Calculated properties

monoclinic CoGe (C2/m, No. 12); MACE-MPA-0 (machine-learned potential); mean atomic volume 13.2 Å³/atom
trigonal NbVC (P3m1, No. 156); SevenNet-l3i5 (machine-learned potential); K_0 212 GPa
MgNi2Sn (Fm-3m), (110) surface, 8.7 Å film; revPBE; density of electronic states g(E) within roughly 0.2 eV on either side of the Fermi level 0.583 states/eV per atom
monoclinic MgSb2 (P21/m, No. 11), (010) face, film thickness 10.1 Å; PBEsol; surface energy per unit area 0.49 J m⁻²
orthorhombic V2HfTa2C5 (Immm, No. 71), (010) face, film thickness 6.6 Å; PET-OMAD-S (machine-learned potential); surface energy per unit area 1.53 J m⁻²
Ga2TeSe (P63mc), sheet, 3 layers; LDA; direction-averaged hole mass m_h (harmonic mean) 1.448 m₀
CuPt-ordered Ga2PAs (R3m), (11-20) surface, 3.9 Å film; LDA; mean nearest-neighbor separation 2.300 Å; film thickness (nucleus to nucleus) 2.547 Å; minimum nearest-neighbour distance 2.265 Å
trigonal InAl2P2As (P3m1, No. 156); PBEsol; effective mass of electrons 0.34 m₀
rhombohedral TiNbRu4Al2 (R-3m, No. 166), substitutional Mo impurity at the Nb site, sublattice concentration 1/4; r2SCAN+SOC; energy of substitution 0.70 eV
wurtzite ZnO (P63mc, No. 186), (10-10) face, film thickness 8.4 Å; PBE+D3; electron affinity 4.68 eV; vs experiment: electron affinity 4.6 eV (single crystal, (10-10) face, sputtered and annealed, extrapolated to time zero after annealing, ARUPS)
tetragonal In3P2As (I-4m2, No. 119), neutral As vacancy, 30-atom cell, μ_i = μ_i(pure element); optB88-vdW (remark: doubtful: it includes the strain energy of another functional's geometry); ΔE_f 2.02 eV
hexagonal CaFCl (P63/mmc, No. 194); PBE+D3(BJ); computed minimum direct band gap 5.537 eV
monoclinic SnSi11 (Cm, No. 8), neutral Sn on the Si site (site 7 of 11), supercell size: 36 atoms, chemical potential limit: Si-rich; r2SCAN; ΔE_f -1.36 eV
In2GaAl2As5 (Cm), (010) surface, 6.2 Å film; PBEsol; ionization potential (IP) 5.14 eV
rhombohedral ordered Na1.5Li0.5SbNbO6 (R3, No. 146); PBE; direction-averaged hole mass m_h (harmonic mean) 3.297 m₀; modulus of rigidity (Hill average) 83.62 GPa; Hill-averaged Young's modulus 206.1 GPa; C11 250.8 GPa; C12 58.66 GPa; C13 75.80 GPa
trigonal ordered Si0.5Ge0.25Sn0.25 (P3m1, No. 156), (11-20) face, d_slab = 8.1 Å, hydrogen termination; LDA; electron affinity 3.43 eV
trigonal ordered InSe0.5S0.5 (P3m1, No. 156); PET-MAD-S 1.6+D3(BJ) (machine-learned potential); mean atomic volume 27.7 Å³/atom
cubic Mg3Lu (Pm-3m, No. 221), (111) face, film thickness 7.8 Å; LDA; surface energy per unit area 0.98 J m⁻²
orthorhombic ordered Mg0.5Zn0.5O (Pmc21, No. 26); HSE06@PBE; computed minimum direct band gap 3.873 eV; vs experiment: Mg0.5Zn0.5O (alloy, P63mc): band gap 4.5 eV (film)
trigonal TaWC (P3m1, No. 156), substitutional Si impurity at the C site, sublattice concentration 1/9; PBEsol; density of electronic states g(E) within roughly 0.4 eV on either side of the Fermi level 0.354 states/eV per atom
monoclinic TiNbAl6 (C2/m, No. 12), neutral Ti on the Al site (next to 8 Al, 3 Nb and 1 Ti), 24-atom cell, μ_i = μ_i(pure element); PET-MAD-S 1.6 (machine-learned potential); ΔE_f 0.92 eV
InGaSe2 (Pm); r2SCAN+D3(BJ)-ATM; direction-averaged hole mass m_h (harmonic mean) 0.224 m₀
monoclinic Hf2ZrS2Se2Te2 (C2, No. 5); r2SCAN+D3(BJ); mean separation ⟨d⟩ between hafnium and its 6 closest neighbors 2.698 Å; mean separation ⟨d⟩ between zirconium and its 6 closest neighbors 2.719 Å
GaS, two-dimensional (2D) nanosheet; HSE06@PBE; ionization potential (IP) 6.84 eV